Computed values

Task: estimate the LDA result for the (11-20) Nb4InC2Bi surface (P-6m2, no. 187) (8.1 Å film).
Answer: computed band gap 0.0 eV

Q: What does PET-MAD-S 1.6 (machine-learned potential) give for the neutral Mo vacancy (V(Mo)) in TaNb2W2Mo (Amm2, no. 38) (24-atom cell, from the pure elements)?
A: The E_form is 3.2 eV.

Task: estimate the SevenNet-0 (machine-learned potential) result for Ti substituting for Zr (16-fold site) in ZrCuAl2 (C2/m) (1 in 9).
Answer: substitution energy E_sub 0.3 eV

Task: estimate the LDA result for In3Se2S2 (R3m, no. 160).
Answer: DOS within ~0.4 eV of E_F 0.312 states/eV per atom

Task: estimate the r2SCAN result for the neutral Rh vacancy (V(Rh)) in C15 PuRh2 (24-atom cell, Pu-rich) (remark: doubtful: it includes the strain energy of another functional's geometry).
Answer: E_form 0.2 eV

Task: estimate the v2-sregTM result for a (0001) film of Mg4IrCu2 (about 14 Å thick (on the ordered crystal's own axes), with Cd for the outermost Mg).
Answer: work function Φ 4.0 eV

Q: What does HSE06+D3(BJ) give for a neutral Ti interstitial (Ti(i)) in TiTe (titanium monotelluride) (P4/nmm, no. 129) (32-atom cell)?
A: The DOS within ~0.4 eV of E_F is 0.510 states/eV per atom.

Q: What does AM05 give for the neutral Cd vacancy (V(Cd)) (site 2 of 3) in Cd3Hg3S5Te (P3m1, no. 156) (36-atom cell, from the pure elements) (remark: doubtful: it includes the strain energy of another functional's geometry)?
A: The E_form is 3.5 eV.

Task: estimate the rSCAN result for Cs2CdGeS2O2 (C2, no. 5) (remark: doubtful: it includes the strain energy of another functional's geometry).
Answer: enthalpy of mixing ΔH_mix from the I-4 end members Cs2CdGeO4 and Cs2CdGeS4 49.05 meV atom⁻¹

Task: estimate the r2SCAN result for Pb replacing Al (Pb(Al)) (site 3 of 3) in Ag3InAl2Se6 (I-4, no. 82) (1 in 4).
Answer: substitution energy E_sub 2.2 eV

Q: What does HSE06 give for CsMnBr3 (cesium manganese tribromide) (P63/mmc, no. 194) (remark: not the ground state)?
A: The largest atomic spin magnetic moment is 4.618 μB.
In experiments on it, the ordered moment is 3.3 μB (for Mn, neutron diffraction).

Task: estimate the PBE0 result for Er replacing La (Er(La)) in rhombohedral lanthanum gallate (1 in 6).
Answer: computed energy gap between occupied and unoccupied states 6.178 eV, net μ_spin per cell 3 μB and largest atomic spin magnetic moment 2.968 μB